Calculated properties

Crystal  Space group  Case  lab value  Functional  Remark  Result
Co1 Mn1 Ni6  P4/mmm, tetragonal  +0.8% (001) biaxial strain  -  PBEsol  -  a 3.512 Å; cell parameter along the c axis 6.943 Å; density ρ 9.034 g/cc; average nearest-neighbor distance 2.452 Å; minimum first-shell coordination distance d_min of Ni 2.441 Å; maximum distance from Ni to its first-shell neighbors 2.498 Å
ordered Sc0.5Ga0.5BN2  P-42m, tetragonal  ε_[110] = -0.8%, uniaxial  -  SevenNet-0 (machine-learned potential)  -  volume per atom 9.1 Å³/atom
ordered Mg0.25Cd0.25Zn0.5O  Pm, monoclinic  -  -  MACE-MPA-0+D3(BJ) (machine-learned potential)  -  volume per atom 13.1 Å³/atom
Ta3Cr3Ga2  Pmm2  -  -  optB88-vdW  doubtful: it includes the strain energy of another functional's geometry  ΔE_f 0.05 eV per atom
h-WO3  P6/mmm, hexagonal  at 5 gigapascals  WO3 (P21/c) at ambient pressure: density 7.16 g/cm³ (crystalline, approximate); WO3 (P6/mmm) at ambient pressure: a = 7.298, c = 3.899 Å (diffraction)  PBEsol  -  a 7.309 Å; cell parameter along the c axis 3.768 Å; density ρ 6.625 g/cc; average nearest-neighbor distance 1.885 Å; minimum first-shell coordination distance d_min of O 1.884 Å; maximum distance from O to its first-shell neighbors 1.887 Å
ordered In0.5Ga0.5BN2  P-42m, tetragonal  -  -  PBE  -  static dielectric constant 14.7
Se1 Zn1  P6_222, hexagonal  -  -  PBE+D3  -  lowest zone-center optical phonon frequency (negative if imaginary) 57.85 cm⁻¹
Co2 Cu1 Fe1  P4/mmm, tetragonal  -  -  PET-OMat-S (machine-learned potential)  -  ΔE_f 0.07 eV per atom
ordered In0.25Ga0.75Se  P3m1, trigonal  -1.5% (0001) biaxial strain  -  PBE+D3(BJ)  -  hole effective mass m_h* harmonically averaged over directions 0.228 m_0; strain energy 3.912 meV per atom; average in-plane stress (tensile positive) -1.599 GPa
Pt1 Se4 Ta1  P2/m, monoclinic  -  -  r2SCAN+D3(BJ)  -  ΔE_f -0.56 eV per atom
ordered Mg0.5Cd0.25Zn0.25O  P4/mmm, tetragonal  P4mm site ordering, fraction of unlike pairs = 57%  -  PBE  -  volume per atom 11.0 Å³/atom
Ca2TiSnO6  P4/mmm  -  -  PBEsol  -  hole effective mass m_h* harmonically averaged over directions 1.159 m_0